Computed values

We ran r²SCAN on Dy$_{6}$Ni$_{16}$Si$_{7}$ [Fm$\bar{3}$m] and found that its theoretical density is 8.84 g/cm³, its formation energy with respect to competing phases is 25 meV/atom and its N(E$_{F}$) is 0.69 per eV per atom.
We ran HSE on CrGeTe$_{2}$ [P4/mmm] and found that its E$_{form}$ is -0.2 eV atom⁻¹.
When HfO2: monoclinic HfO2 with 2 Ta added, and 2 Hf and 1 O removed, in charge state +2, structure 70d07e is calculated with our DFT code (PBEsol), the E − E$_{start}$ is -0.35 eV.
When As$_{4}$XeKrO$_{6}$ [P1] is calculated with r²SCAN with spin-orbit coupling, the r2SCAN spin splitting at the valence band maximum is 2 meV, the r2SCAN-calculated Rashba SOC parameter α of the VB edge is 0.03 eV Å, the r²SCAN spin-splitting energy ΔE at the CBM is 13 meV and the valley splitting Δ$_{v}$ of the valence band edge at the r²SCAN level is 0.000 meV.
When Li2PdH6 [Fm-3m] is calculated with r²SCAN+rVV10, the theoretical density is 2.88 g/cm³, the formation energy with respect to competing phases is 47 meV/atom and the cohesive energy per atom is 2.65 eV atom⁻¹.
We ran r²SCAN on Ca$_{3}$YNi$_{6}$ [P2/m] and found that its average volume per atom is 18 A^3/atom.
We ran r²SCAN on ScCu$_{2}$TlP$_{2}$(0001) [P$\bar{3}$m1] (another termination) and found that its E$_{surf}$ is 0.3 J/m2.
When PbThSi2O8 [I-4m2] is calculated with r²SCAN+rVV10, the theoretical density is 6.82 g/cm³ and the cohesive energy per atom is 6.24 eV atom⁻¹.
When CaNiF$_{6}$ [R$\bar{3}$] is calculated with r²SCAN, the average volume per atom is 13 A^3/atom.
We ran r²SCAN on Li$_{2}$PtAl [F$\bar{4}$3m] and found that its magnetization M is 0.0 μ_B/atom.
When SrCaO$_{2}$ [R$\bar{3}$m] is calculated with r²SCAN+rVV10, the E$_{form}$ is -3.1 eV atom⁻¹.
When 14 µm of 3C-C, doped to 2e15 cm⁻³ is calculated with PBE bands corrected to HSE06 with PBE electron-phonon scattering, in energy-diffusion and device equations, the reverse breakdown voltage V$_{BR}$ is 2810 V.
When MoS2: monolayer MoS2 with 1 Mo and 3 Si added, structure fa14d1 is calculated with our DFT code (PBEsol), the E − E$_{start}$ is -0.45 eV.
When BaEr2O4 [Pnma] is calculated with r²SCAN, the average volume per atom is 15 A^3/atom.
When skippenite (Bi$_{2}$TeSe$_{2}$) is calculated with HSE06+D3, the average volume per atom is 29 A^3/atom. In the lab, Bi2TeSe2 (R-3m) shows a volume of 29.43 Å³/atom (diffraction).
When Pd$_{8}$P(100) [P4/nmm] is calculated with r²SCAN, the WF is 4.9 eV.
When InSnF$_{3}$ [P$\bar{3}$] is calculated with HSE, the calculated direct gap E$_{g}$^dir is 3.37 eV.
When 1T-PtS$_{2}$ is calculated with the RPA on parting layers (on PBEsol's orbitals, with r²SCAN+D4's spacing and relaxation), the exfoliation energy in the random phase approximation is 21.9 meV Å⁻².
We ran DD-RSH-CAM on ScOI [C2/m] and found that its calculated DD-RSH-CAM band gap is 3.94 eV.
When Ta$_{3}$WB$_{4}$ [Amm2] is calculated with r²SCAN, the E$_{form}$ is -0.8 eV atom⁻¹.
When H|Si1Ge1|Br at −1.5% strain with 5×10¹² holes per cm² is calculated with VASP (PBE, rigid bands), the Stark contribution to the band-gap shift is -75 meV and the capacitive equivalent thickness is 1.80 nm.
We ran r²SCAN on VMo$_{3}$S$_{7}$ [R3] (remark: the magnetic order is undecided) and found that its largest local moment is 2.28 μB, its μ$_{0M}$ is 0.00 T and its energetic preference for ferromagnetism over the lowest-lying alternative ordering is -1 meV per magnetic atom.
When ZnSnCl$_{6}$ [P312] is calculated with r²SCAN+rVV10, the average volume per atom is 22 A^3/atom.
When ilmenite-type TiSnO3 [R-3] is calculated with HSE06+D3, the calculated direct gap E$_{g}$^dir is 2.20 eV, the theoretical density is 4.88 g/cm³ and the formation energy with respect to competing phases is 44 meV/atom.